DFT results

CdAs₂ (I4₁22), -2.4% uniaxial strain along [110] by PBEsol => lowest q = 0 optical phonon frequency ν_opt (minus sign if imaginary) 48.38 1/cm, orientation-averaged phonon thermal conductivity at 300 K 3.035 W/mK, κ_lat ⊥ c at 300 K 2.195 W/mK, c-axis component of the lattice thermal conductivity tensor at 300 K 4.713 W/mK, directionally averaged lattice thermal conductivity at 300 K without isotope scattering 3.051 W/mK
AlLuLi₂O₄ (I-42m) by PBEsol => formation energy -2.82 eV/atom
Bi₃HfHgLa (P2₁/m) by r2SCAN => mean radius of the first coordination shell around the bismuth site 3.122 Å
In₆Au₂AgNi₃ (R-3), +1.5% biaxial strain in the (0001) plane by PET-MAD-S 1.6 (machine-learned potential) => lowest q = 0 optical phonon frequency ν_opt (minus sign if imaginary) 54.81 1/cm
ordered YSb₀.₂₅As₀.₇₅ (Pm-3m) by PBEsol => mean atomic volume 25.0 Å³ per atom
Sr6SbAs2Br3 (C2/m) by r2SCAN => hole conductivity effective mass (directional harmonic mean) 0.668 m_e, maximum phonon frequency at Γ (simulation cell) 163.8 1/cm, energy of mixing ΔE_mix (reference states: Sr₂SbBr and Sr₂AsBr, both in space group R-3m) 4.236 meV/atom
1T-VSe₂, +1.6% biaxial strain in the (0001) plane, other dimensions held by rVV10 => lowest q = 0 optical phonon frequency ν_opt (minus sign if imaginary) 128.6 1/cm
HfMoGe (Pnma), +0.5% uniaxial strain along [010] by HISS => calculated energy gap 0.00 eV
ZrSc₄N₄ (I4/m) by r2SCAN => electron-phonon resistivity at 300 K 27.1 μΩ cm
Lu3S4 (C2/m) by HSE12s => calculated energy gap 0.00 eV
FeAgI₄ (I-4) by MACE-MPA-0 (machine-learned potential) (remark: not the ground state) => lowest q = 0 optical phonon frequency ν_opt (minus sign if imaginary) 25.60 1/cm
Heusler InAu₂Zr by r2SCAN => length of lattice vector a 6.770 Å, theoretical density 12.84 g cm⁻³, average nearest-neighbor distance 2.932 Å [experiment: a = 6.73 Å (diffraction)]
Rh₂LaGeP (I4mm) by HSE06 => formation energy -1.21 eV/atom
SrHN (I4mm) by PET-OMAD-S (machine-learned potential) => lowest q = 0 optical phonon frequency ν_opt (minus sign if imaginary) 210.7 1/cm
SnGdN (P4/nmm), at 2 GPa by optB86b-vdW+U => density of electronic states g(E) within roughly 0.2 eV on either side of the Fermi level 0.503 states/eV per atom, DOS spin polarization near EF 7.24 %, maximum spin magnetic moment on a single atom 6.826 μ_B
HfSiC₂ (Pmn2₁) by PET-MAD-S 1.6 (machine-learned potential) => formation energy -0.34 eV/atom
Al₂SrO₄ (P6₃22), on the lattice of BaAl2O4 by HSE06+BSE => refractive index n at 589 nm with electron-hole interaction 1.759 [experiment: unstrained Al2SrO4 (P21): refractive index 1.649 (at 589 nm, least principal value)]
HgSn₂Pb₃Te₆ (C2/m) by HSEsol => density of electronic states g(E) within roughly 0.4 eV on either side of the Fermi level 0.176 states/eV per atom
Sn₂OFBr (Cmme) by r2SCAN => conduction-band effective mass 0.33 m_e
ordered Ba₂Sb₀.₂₅P₀.₇₅ (Amm2) by PET-MAD-S 1.6 (machine-learned potential) => mean atomic volume 37.2 Å³ per atom
Ta₂Si₃C₅ (P3m1), -1.5% uniaxial strain along [0001] by HSE06 => calculated energy gap 0.00 eV
IrLiS₂ (R-3m) by r2SCAN => formation energy -0.84 eV/atom
Cu₂TlKBr₄ (I222) by DD-RSH-CAM => calculated energy gap 5.17 eV
AlBPSb (P3m1), +1% biaxial strain in the (0001) plane by r2SCAN => mean atomic volume 19.9 Å³ per atom
Rh₄CaP₃ (P4/mmm) by PET-MAD-S 1.6 (machine-learned potential) => incompressibility 146 GPa
AlB₄N₃P₂ (R3m), -3% biaxial strain in the (0001) plane by GFN1-xTB (tight binding) => mean atomic volume 9.1 Å³ per atom
RbCaAs (P4/nmm) by PBEsol => mean atomic volume 34.0 Å³ per atom
GaV₄C₂P (P-6m2) by r2SCAN => theoretical density 5.973 g cm⁻³, average nearest-neighbor distance 2.159 Å, length of lattice vector a 2.992 Å, c-axis lattice parameter 11.78 Å, avg. NN distance at the Ga site (12 neighbors) 2.844 Å
ScInRb₂S₄ (P2/m) by r2SCAN+D3(BJ)-ATM (remark: doubtful) => hole conductivity effective mass (directional harmonic mean) 0.823 m_e
Al4SbBi3 (P-43m) by HSE12s => calculated energy gap 0.81 eV
Y3FeZn2 (P4/mmm) by PBEsol (remark: without LO-TO splitting) => highest-frequency Γ mode without LO–TO splitting 175 1/cm
CoRuZrSc (P4mm), -2.4% biaxial strain in the (100) plane by PBEsol (remark: without LO-TO splitting) => highest-frequency Γ mode without LO–TO splitting 327 1/cm